Calculated properties

r2SCAN+D3(BJ) gives Cu₂SnCl₆ [#146] a volume of 22.9 Å³/atom.
SG4 predicts that Ca₂RhAgN [#123] has a volume of 18.7 Å³/atom.
PBEsol gives LaRu2Si2B [P4/mmm] a volume of 15.3 Å³/atom.
HSE06 predicts that Ca₃Cu₂Zn₂P₄ [#164] has a volume of 18.9 Å³/atom. In experiments on Ca3Cu2Zn2P4 (P-3m1), the volume is 18.71 Å³/atom (diffraction).
PBEsol gives BeZnS₂ [#115] (-3% biaxial strain parallel to (001)) a volume of 16.0 Å³/atom.
PET-OMat-S (machine-learned potential) gives Hf₄InSnN₂ [#187] a volume of 16.9 Å³/atom.
vdW-DF3-opt1 predicts that B₃N₂Sb [#115] has a volume of 9.6 Å³/atom.
PET-OMat-S (machine-learned potential) gives Ti2IrNi3 [R-3m] a volume of 13.3 Å³/atom.
r2SCAN gives Ca₃Ag₂Ga [#123] a volume of 24.8 Å³/atom.
PBEsol gives Nb₂Ni₃RhAl₆ [#107] (under an applied pressure of 10 GPa) a volume of 12.8 Å³/atom.
PET-OMAD-S (machine-learned potential) predicts that CSi₉ [#82] has a volume of 17.5 Å³/atom.
r2SCAN predicts that V2Mo3 [R-3m] has a volume of 14.6 Å³/atom.
LAK predicts that L12 TiPt₃ (uniaxial strain ∥ [111]: -1%) has a volume of 15.5 Å³/atom. As measured, unstrained TiPt3 (Pm-3m) has a volume of 14.80 Å³/atom (diffraction).
HSE06 predicts that scandium orthoniobate [#141] has a volume of 13.0 Å³/atom.
PET-OMAD-S (machine-learned potential) gives hafnium dioxide [#137] a volume of 10.9 Å³/atom. In experiments on HfO2 (P21/c), the volume is 11.53 Å³/atom (diffraction).
HSE06 predicts that MoTaN [P4/nmm] has a volume of 12.5 Å³/atom. Experiment gives MoTaN (P4/nmm) a volume of 12.34 Å³/atom (diffraction).